Computed values

Task: estimate the PBEsol+DMFT result for Pd6CuAu in P2/m.
Answer: maximum long-time d-shell magnetic moment in the paramagnetic phase 0.117 Bohr magnetons, largest unscreened (instantaneous) d-shell local moment 0.686 Bohr magnetons and mass enhancement m*/m 1.175

Q: What does rVV10 give for Sn4H8N2S2 in C2/c?
A: The average volume per atom is 16.4 Å³/atom.

Q: What does HSE06 hybrid DFT give for Pb2Zn2STe3 in R3m (remark: doubtful: it includes the strain energy of another functional's geometry)?
A: The formation energy is -0.40 eV atom⁻¹.

Q: What does HSE06 hybrid DFT give for 3R-YCuO2 (+1.2% (10-10) biaxial strain)?
A: The strain perpendicular to the (10-10) plane is -0.945 %.

Task: estimate the r2SCAN meta-GGA result for CuMnO2 in P-1 (ε_[100] = +1%, uniaxial).
Answer: length of lattice vector a 2.907 Å, unit-cell parameter b 3.128 Å, unit-cell parameter c 5.873 Å, density ρ 5.421 g cm⁻³, average nearest-neighbor distance 1.856 Å and shortest Cu–neighbor distance in the first coordination shell 1.831 Å
When CuMnO2 (triclinic distorted delafossite, C-1 setting, P-1) is measured, a = 5.575, b = 2.88, c = 5.893 Å (2 K, neutron powder diffraction, on the paper's own axes). When unstrained CuMnO2 (crednerite, C2/m) is measured, the density is 5.3 g/cm³.

Q: What does PBEsol+DMFT give for MnCoBi3 in Cmmm (+1.8% shear, axes [001] and [010])?
A: The maximum long-time d-shell magnetic moment in the paramagnetic phase is 3.742 Bohr magnetons and the largest unscreened (instantaneous) d-shell local moment is 3.849 Bohr magnetons.

Q: What does r²SCAN+rVV10 give for Ga2B2N3Sb in R3m?
A: The density ρ is 5.833 g cm⁻³, the average nearest-neighbor distance is 1.786 Å, the length of lattice vector a is 2.861 Å, the unit-cell parameter c is 39.14 Å and the average distance from the Sb site to the atoms in its nearest-neighbour shell is 2.650 Å.

Q: What does TM give for HfTi4W5 in P4/mmm?
A: The formation energy is 0.14 eV atom⁻¹.

Task: estimate the LAK result for CsRbCu2SSe in Amm2 (remark: doubtful: it includes the strain energy of another functional's geometry).
Answer: formation energy -0.94 eV atom⁻¹

Q: What does N12 give for YCrRh6 in P4/mmm (in the unit cell of YCrPt6)?
A: The net magnetic moment μ is 0.00 μB per atom.

Q: What does mBJ give for KTlO in C2/m?
A: The harmonic mean of the directional hole effective masses is 1.711 mₑ.

Task: estimate the r2SCAN meta-GGA result for Na2LiCa6N3Se3 in C2/m.
Answer: average volume per atom 19.9 Å³/atom

Q: What does PET-OMat-S (machine-learned potential) give for Hf8Ru3Pd in P4/mmm (remark: without LO-TO splitting)?
A: The highest-frequency Γ mode without LO–TO splitting is 175 1/cm.

Q: What does DFT (PBEsol) give for GdNiBi2 in P4/nmm?
A: The density ρ is 11.22 g cm⁻³, the average nearest-neighbor distance is 2.883 Å, the length of lattice vector a is 4.488 Å, the unit-cell parameter c is 9.312 Å and the average distance from the Bi site to the atoms in its nearest-neighbour shell is 3.072 Å.

Q: What does MACE-MPA-0 (machine-learned potential) give for SrMgO4 in C2 (+1.5% biaxial strain in the (100) plane)?
A: The average volume per atom is 12.9 Å³/atom.

Task: estimate the r2SCAN meta-GGA result for Cs3TlF4 in R3m.
Answer: harmonic mean of the directional hole effective masses 1.297 mₑ

Task: estimate the DD-RSH-CAM result for BaSrIn4O8 in Pm.
Answer: calculated lowest direct bandgap 4.850 eV

Q: What does r2SCAN meta-GGA give for VSn in P6/mmm (+2% biaxial strain in the (10-10) plane)?
A: The average volume per atom is 20.3 Å³/atom.

Task: estimate the MACE-MPA-0 (machine-learned potential) result for ZrRuSi in Imm2.
Answer: average volume per atom 16.5 Å³/atom
Experiment gives ZrRuSi (P-62m) a volume of 15.78 Å³/atom (diffraction).

Task: estimate the MACE-MPA-0 (machine-learned potential) result for Sc3Ir2Hg3 in P-62m (in the unit cell of Sc3Ir2Ag3).
Answer: modulus of rigidity (Hill average) 43.11 GPa, E_Hill 115.0 GPa, elastic stiffness c11 191.6 GPa, elastic stiffness c12 100.6 GPa, elastic stiffness c13 78.68 GPa and elastic stiffness c33 154.3 GPa

Task: estimate the HSE06 hybrid DFT result for Hg5ZnSe5Te in P3 (+2% biaxial strain in the (0001) plane).
Answer: calculated lowest direct bandgap 0.169 eV

Task: estimate the HSE06+D3(BJ) result for Nb2W2S7Te in P3m1 (remark: doubtful: it includes the strain energy of another functional's geometry).
Answer: formation energy -0.96 eV atom⁻¹

Q: What does rVV10 give for C4H12Br4FeN in F-43m?
A: The formation energy is -0.38 eV atom⁻¹.

Task: estimate the SOGGA result for NbFeNi in Pma2.
Answer: net magnetic moment μ 0.25 μB per atom